Simulation summary

- Ni2Se3 (R-3): MACE-MPA-0 (machine-learned potential) average volume per atom 17.8 Å^3/atom
- WMo3P6SbAs (Cm): GAM average volume per atom 14.9 Å^3/atom
- Li4BaSb2 (C2/m): DFT (PBEsol) average volume per atom 24.0 Å^3/atom
- ilmenite-type zinc metasilicate: rigid-ion Morse (force field) average volume per atom 9.1 Å^3/atom; vs experimental value: ZnSiO3 (C2/c): volume 11.05 Å³/atom (diffraction)
- HfZrSiGeO8 (I-4m2): SOGGA average volume per atom 11.2 Å^3/atom
- HfTa2MoC4 (C2/m): r2SCAN meta-GGA average volume per atom 11.2 Å^3/atom
- K2B4BiPO12 (P-1): HSE06 hybrid DFT average volume per atom 12.0 Å^3/atom
- Rb2PdH4 (I4/mmm): HSE06 hybrid DFT average volume per atom 21.7 Å^3/atom; vs experimental value: Rb2PdH4 (P42/mnm): volume 20.60 Å³/atom (diffraction)
- BaPbRu2O6 (P3m1): MACE-MPA-0 (machine-learned potential) average volume per atom 15.5 Å^3/atom
- Sc3Sb2Te (C2/c): MACE-MPA-0 (machine-learned potential) average volume per atom 25.7 Å^3/atom
- Zr6AlGaP (P-6): HISS average volume per atom 20.1 Å^3/atom
- AuCu4Zn4 (I4/mmm): DFT (PBEsol) average volume per atom 12.9 Å^3/atom